1. ordered Sn0.1Si0.4Ge0.5 in Imm2: GGA-PBE V/N 23.4 A^3/atom
2. ordered Ge0.5Si0.5O2 in Cmmm: rigid-ion Morse (force field) V/N 8.9 A^3/atom
3. InN in F-43m: revPBE V/N 16.7 A^3/atom [lab value: InN (P63mc): volume 15.39 Å³/atom (diffraction)]
4. intermetallic Al4Ni3Ag in R-3m: EAM (force field) (remark: doubtful: it relaxed to a cell whose proportions differ from the given one's by over 8%) V/N 14.8 A^3/atom
5. sodium lithium aluminum fluoride (Na2LiAlF6) in Fm-3m: r²SCAN V/N 10.6 A^3/atom [lab value: Na2LiAlF6 (P21/c): volume 10.65 Å³/atom (diffraction)]
6. ordered Mg0.75Zn0.25Te in Cmmm: PET-OMAD-S (machine-learned potential) V/N 25.0 A^3/atom
7. Ga2In3P2As3 in R3m: GGA-PBEsol V/N 24.9 A^3/atom
8. Bi2As2SeTe5 in P2/m: PBE+D3(BJ) V/N 29.8 A^3/atom
9. cobalt nickel iridium silicide (CoNiIrSi6) in Imm2: PET-OMat-S (machine-learned potential) V/N 13.9 A^3/atom
10. AlAsO4 in I-4: GGA-PBEsol V/N 16.4 A^3/atom [lab value: AlAsO4 (P3121): volume 13.68 Å³/atom (diffraction)]
11. SnHf2GeO8 in Pm: DFT-LDA V/N 10.8 A^3/atom
12. ordered CsBr0.5I0.5 in P4/mmm: GGA-PBEsol V/N 42.1 A^3/atom
13. ordered Hf0.5Zr0.5O2 in Pmmn: r2SCAN+D3(BJ) V/N 11.1 A^3/atom
14. ordered Cd0.5Hg0.5Te in P-4m2: PET-MAD-S 1.6 (machine-learned potential) V/N 35.4 A^3/atom
15. lanthanum indium scandium oxide (La2InScO6) in R3: SevenNet-0 (machine-learned potential) V/N 14.3 A^3/atom
16. tetragonal rutile VO2: GGA-PBE V/N 10.0 A^3/atom [lab value: volume 9.77 Å³/atom (diffraction)]
17. ordered AlSe0.5S0.5 in R3m: CHGNet 0.3.0+D3(BJ) (machine-learned potential) V/N 21.7 A^3/atom
18. gallium aluminum indium phosphide (Ga2AlInP4) in Pm: MACE-MPA-0 (machine-learned potential) V/N 22.3 A^3/atom
19. ordered GaSe0.5S0.5 in P-6m2: DFT-LDA V/N 22.2 A^3/atom
20. SrGe2 in P-3m1: GGA-PBEsol V/N 24.8 A^3/atom [lab value: volume 25.11 Å³/atom (diffraction)]
21. scandium aluminum gallium nitride (Sc4AlGaN6) in Cmmm: PET-OMat-S (machine-learned potential) V/N 10.9 A^3/atom
22. Ca4AsSbO in I4mm: GGA-PBEsol V/N 23.7 A^3/atom
23. titanium niobium oxide (TiNbO4) in Cmmm: GGA-PBEsol V/N 11.0 A^3/atom
24. intermetallic Al2Cu in P-3m1: PET-OMat-S (machine-learned potential) V/N 14.7 A^3/atom [lab value: Al2Cu (I4/mcm): volume 14.96 Å³/atom (diffraction)]
25. Bi2GdO4I in P4/mmm: MACE-MPA-0 (machine-learned potential) V/N 19.1 A^3/atom [lab value: volume 18.45 Å³/atom (diffraction)]
26. titanium chloride (TiCl4) in P2/c: optB88-vdW V/N 24.4 A^3/atom [lab value: TiCl4 (P21/c): volume 29.62 Å³/atom (150 K, diffraction)]
27. hcp Ru: RPBE V/N 14.0 A^3/atom [lab value: volume 13.55 Å³/atom (diffraction)]
28. ordered GaTe0.5Se0.5 in R3m: PBE+D3(BJ) V/N 27.1 A^3/atom
29. titanium tin oxide (TiSnO4) in Cmmm: MACE-MPA-0 (machine-learned potential) V/N 11.6 A^3/atom
30. β-Mg2Si: r²SCAN V/N 21.1 A^3/atom [lab value: volume 21.22 Å³/atom (diffraction)]
31. TiSiC2 in P63mc: PET-OMat-S (machine-learned potential) V/N 11.9 A^3/atom
32. niobium molybdenum oxide (NbMoO4) in P1: DFT-LDA V/N 11.3 A^3/atom